At the r2SCAN + spin-orbit coupling level, monoclinic SrPbCdO4 (space group P2/m) shows a SOC-corrected r2SCAN band gap of 1.33 eV.

According to r2SCAN, tetragonal NbCo8 (space group I4/mmm) has a ⟨q_Bader⟩(Nb) of 1.10 e and a ⟨q_Bader⟩(Co) of -0.14 e.

At the r2SCAN level, tetragonal MoAuAl2 (space group P4/mmm) shows an electronic density of states at the Fermi level N(EF) of 0.26 per eV per atom.

At the r2SCAN level, tetragonal ScFe2Al4 (space group I4/mmm) shows an EFG Vzz (Al) of -1.58 ×10²¹ V/m², a ηQ(Al) of 0.50, a magnitude of the Al quadrupole coupling constant of 5.61 MHz and a max. NQR freq. (Al) of 1.61 MHz.

At the r2SCAN level, trigonal Rb2Pb2Ti2O7 (space group P-3m1) shows an electron effective mass mn* (density of states) of 1.2 m_0, an effective density of states for electrons at T = 300 K of 3.1e+19 per cm³, a CB1–CB2 separation of 0.62 eV, a mh* of 1.6 m_0, a hole DOS effective mass of 1.4 m_0 and a 300 K effective density of valence-band states NV of 4.2e+19 per cm³.

According to r2SCAN+rVV10, triclinic NbOTe4Cl4 (space group P-1) has a volume of 28.9 Å³/atom. Experiment gives it a volume of 28.48 Å³/atom (200 K, diffraction).

At the r2SCAN+U level, tetragonal ZnMnRuO6 (space group P42nm) shows a hole effective mass mh* in the (001) plane of 3.8 m_0 and an effective hole mass along the crystallographic c axis of 4.1 m_0.

At the r2SCAN level, antiperovskite Mn3RhN (space group Pm-3m) shows an E_form of -0.51 eV atom⁻¹.

According to r2SCAN, hexagonal ZrRu2 (space group P63/mmc) has a Ru–Ru nearest-neighbor distance of 2.49 angstrom and a first-neighbor distance r(Zr–Ru) of 3.01 angstrom.

At the r2SCAN level, orthorhombic Ca2Rh2AsP (space group Pmc21) shows a ħω_p of 2.87 eV, an rms electron group velocity at EF of 3.07 ×10⁵ m/s, a ρλ of 20.3 ×10⁻¹⁶ Ω m², a lowest Drude plasma frequency of 1.78 eV, a largest principal value of ωp of 3.81 eV and a resistivity–mean free path product along the best axis of 12.1 ×10⁻¹⁶ Ω m².

According to r2SCAN+rVV10, orthorhombic C9H12N4S2 (space group Fdd2) has an E_form of -0.05 eV atom⁻¹.

According to r2SCAN, cubic MgTiIrIn (space group F-43m) has an electron effective mass mn* (density of states) of 5.0 m_0, an effective density of states for electrons at T = 300 K of 2.8e+20 per cm³, a CB1–CB2 separation of 0.17 eV, a mh* of 0.88 m_0, a hole DOS effective mass of 3.7 m_0 and a 300 K effective density of valence-band states NV of 1.7e+20 per cm³.

According to r2SCAN, Ca11Zn4In9 (space group Cmmm) has an electronic density of states at the Fermi level N(EF) of 0.44 per eV per atom.

At the r2SCAN level, orthorhombic Ti5Au (space group Cmmm) shows a Ti–Ti nearest-neighbor distance of 2.76 angstrom and a first-neighbor distance r(Ti–Au) of 2.88 angstrom.

At the HSE06 level, ZrH2Se (space group R3m) shows a calculated band gap of 0.91 eV.

At the r2SCAN level, orthorhombic V5As (space group Cmmm) shows a volume of 13.3 Å³/atom.

At the r2SCAN level, hexagonal La3Pd2CuIn3 (space group P-62m) shows a 450 nm reflectance of 48 %, a 550 nm reflectance of 57 %, a 633 nm reflectance of 55 % and a 650 nm reflectance of 55 %.

According to r2SCAN+rVV10, K5AgO2Cl2 (space group Cmmm) has an electron effective mass mn* (density of states) of 0.60 m_0, an effective density of states for electrons at T = 300 K of 1.2e+19 per cm³, a CB1–CB2 separation of 1.48 eV, a mh* of 2.8 m_0, a hole DOS effective mass of 7.0 m_0 and a 300 K effective density of valence-band states NV of 4.7e+20 per cm³.

According to r2SCAN, monoclinic Ca2Rh2In3 (space group C2/m) has a n(Rh 4d) per atom summed over filled states of 8.7, an occupied Rh 4d band centre relative to EF of -2.01 eV, a n(In 5s) per atom summed over filled states of 1.2, an occupied In 5s band centre relative to EF of -5.80 eV, a n(In 5p) per atom summed over filled states of 2.3 and an occupied In 5p band centre relative to EF of -2.69 eV.

At the r2SCAN level, MgGeTeO6 (space group P-31c) shows a r2SCAN band gap without spin-orbit coupling of 3.54 eV.

According to r2SCAN, tetragonal YZr2Zn3 (space group P4/mmm) has a volume of 19.6 Å³/atom.

According to r2SCAN, orthorhombic ZrW5Mo6 (space group Immm) has a 450 nm reflectance of 56 %, a 550 nm reflectance of 55 %, a 633 nm reflectance of 58 % and a 650 nm reflectance of 59 %.

At the r2SCAN level, tetragonal YAu2Al4Si (space group P4/nmm) shows a calculated band gap of 0.00 eV.

At the r2SCAN level, tetragonal Ru2NbGa (space group P4/mmm) shows an interband imaginary permittivity ε″ at 3 eV of 28 and an interband imaginary permittivity ε″ at 5 eV of 15.